Simulation summary

We ran r2SCAN meta-GGA on Y5Ge3 in P63/mcm (at 3 GPa) and found that its DOS within ~0.4 eV of EF is 0.512 states/eV per atom. When monoclinic ordered Sn0.75Si0.75Ge0.5C in Cm, No. 8 (+1.6% biaxial strain in (001), no Poisson relaxation) is calculated with DFT-LDA, the DOS within ~0.4 eV of EF is 0.122 states/eV per atom. When orthorhombic Ti6Co5Ir in Immm, No. 71 (-1% strain applied along the [010] axis) is calculated with GGA-PBEsol, the DOS within ~0.4 eV of EF is 1.071 states/eV per atom, the spin polarization near EF is 15.72 %, the highest spin magnetic moment among all atomic sites is 0.940 μ_B, the E_strain is 0.729 meV/atom and the applied uniaxial stress (σ > 0 for tension) is -1.550 GPa. We ran M06-SX on SrCa2Cr3Ni3P6 in F222 (at 6 GPa) and found that its DOS within ~0.4 eV of EF is 0.242 states/eV per atom. We ran r2SCAN meta-GGA on triclinic VMoB2 in P-1, No. 2 and found that its DOS within ~0.4 eV of EF is 0.434 states/eV per atom and its ΔE vs. Amm2 order is 17.35 meV/atom. When orthorhombic Ti3VC3 in Cmcm, No. 63 is calculated with SOGGA, the DOS within ~0.4 eV of EF is 0.450 states/eV per atom. We ran SOGGA on tetragonal Sr4In2C in I4_1/amd, No. 141 and found that its DOS within ~0.4 eV of EF is 0.936 states/eV per atom. When monoclinic Y5Si2O12 in C2/m, No. 12 (keeping the Y5Ge2O12 lattice) is calculated with GGA-PBEsol, the DOS within ~0.4 eV of EF is 0.572 states/eV per atom. We ran HSE06 hybrid DFT on CoRuNi16 in C2/m (remark: doubtful: the run may have ended in a false, metastable or unconverged electronic or spin state) and found that its DOS within ~0.4 eV of EF is 0.274 states/eV per atom, its spin polarization near EF is -24.57 % and its highest spin magnetic moment among all atomic sites is 2.192 μ_B. When trigonal TaPt4Se8Te2 in P3m1, No. 156 is calculated with rVV10, the DOS within ~0.4 eV of EF is 0.378 states/eV per atom, the Hill shear modulus is 25.61 GPa, the polycrystalline Young's modulus (Hill) is 65.04 GPa, the c11 is 133.6 GPa, the c12 is 44.35 GPa and the c13 is 29.90 GPa. When SnSTe in F-43m is calculated with revTPSS, the DOS within ~0.4 eV of EF is 0.329 states/eV per atom. When tetragonal WHfO4 in P4/nbm, No. 125 is calculated with r2SCAN meta-GGA (remark: doubtful: a missing or small moment may come from starting with too little spin, or none), the DOS within ~0.4 eV of EF is 0.596 states/eV per atom. When trigonal ordered WSe1.2Te0.8 in P-3m1, No. 164 is calculated with r2SCAN+rVV10, the DOS within ~0.4 eV of EF is 0.382 states/eV per atom. We ran HSE06+D3(BJ) on trigonal Zr3S2Se2Te2 in P3m1, No. 156 (P3m1 atomic arrangement with 33% mixed pairs) and found that its DOS within ~0.4 eV of EF is 0.152 states/eV per atom. We ran GGA-PBEsol on monoclinic Ba2Ir3O8 in C2/m, No. 12 (biaxially strained by +2.4% in the (001) plane) (remark: doubtful: the average over energy may be far from the value at the Fermi level itself, and can even change the other way) and found that its DOS within ~0.4 eV of EF is 0.474 states/eV per atom. We ran HSE06 hybrid DFT on orthorhombic Ir6GaAl5 in Cmmm, No. 65 (keeping the Co6GaAl5 lattice) and found that its DOS within ~0.4 eV of EF is 0.139 states/eV per atom. We ran DFT-LDA on tetragonal BaNb5O8 in P4/m, No. 83 and found that its DOS within ~0.4 eV of EF is 0.207 states/eV per atom. When BaTa4O6 in P4/mmm is calculated with HSEsol, the DOS within ~0.4 eV of EF is 0.135 states/eV per atom. We ran GGA-PBEsol on monoclinic Sc4CoRh5Sn4 in Pm, No. 6 (remark: doubtful: the average over energy may be far from the value at the Fermi level itself, and can even change the other way) and found that its DOS within ~0.4 eV of EF is 0.480 states/eV per atom. When triclinic Ti2Mo8AlNi in P-1, No. 2 is calculated with GGA-PBEsol, the DOS within ~0.4 eV of EF is 0.969 states/eV per atom, the Hill shear modulus is 76.72 GPa, the polycrystalline Young's modulus (Hill) is 205.5 GPa, the Poisson's ratio (Hill) is 0.340, the longitudinal sound speed in the polycrystalline material is 5.988 km s⁻¹ and the transverse sound velocity vt of the polycrystalline aggregate is 2.952 km s⁻¹. When rhombohedral Pb3Zn4S3Te4 in R3m, No. 160 is calculated with r2SCAN meta-GGA, the DOS within ~0.4 eV of EF is 0.146 states/eV per atom. When trigonal InSb4S7 in P-3m1, No. 164 is calculated with vdW-DF2, the DOS within ~0.4 eV of EF is 0.240 states/eV per atom. When rhombohedral Ni5Sn in R32, No. 155 (AFM, alternating (10-10) planes) is calculated with HSE06 hybrid DFT, the DOS within ~0.4 eV of EF is 0.359 states/eV per atom, the highest spin magnetic moment among all atomic sites is 0.967 μ_B and the ΔE relative to the ferromagnetic (FM) start is 44.56 meV per Ni atom. We ran BEEF-vdW on rhombohedral MoMn3Te8 in R-3m, No. 166 and found that its DOS within ~0.4 eV of EF is 0.619 states/eV per atom, its spin polarization near EF is 1.58 % and its highest spin magnetic moment among all atomic sites is 3.092 μ_B. When monoclinic Y3Sc3AsSe5 in Cm, No. 8 is calculated with HSE06 hybrid DFT, the DOS within ~0.4 eV of EF is 0.386 states/eV per atom. When triclinic HfNb3In2 in P1, No. 1 (biaxially strained by -3% in the (001) plane) is calculated with r2SCAN+SOC, the DOS within ~0.4 eV of EF is 0.695 states/eV per atom. When cubic LaAu7O12 in Im-3, No. 204 is calculated with r2SCAN meta-GGA, the DOS within ~0.4 eV of EF is 0.277 states/eV per atom. When MoReS2Te2 in Cm (+3.6% shear strain between [001] and [010]) is calculated with rVV10, the DOS within ~0.4 eV of EF is 0.306 states/eV per atom, the E_strain is 5.057 meV/atom and the σ_shear is 1.999 GPa. When Ni0.5Pt0.5 (alloy, Fm-3m) is measured, the ordered moment is 0.28 μB (for Ni, magnetic diffuse neutron scattering). We ran GGA-PBEsol on rhombohedral PtNi in R-3m, No. 166 (AFM, alternating (10-11) planes) and found that its DOS within ~0.4 eV of EF is 1.942 states/eV per atom, its highest spin magnetic moment among all atomic sites is 0.134 μ_B and its ΔE relative to the ferromagnetic (FM) start is 53.00 meV per Ni atom. We ran r2SCAN meta-GGA on trigonal CoAuCuBi3 in P-3m1, No. 164 (biaxially strained by -0.8% in the (11-20) plane) and found that its DOS within ~0.4 eV of EF is 0.598 states/eV per atom, its E_strain is 1.137 meV/atom and its mean in-plane stress (negative in compression) is -0.967 GPa. When C4H8N2Te4 in C2/m is calculated with HSE06+D3(BJ), the DOS within ~0.4 eV of EF is 0.073 states/eV per atom. We ran DFT-LDA on trigonal TaSi5CGe5 in P3m1, No. 156 and found that its DOS within ~0.4 eV of EF is 0.401 states/eV per atom.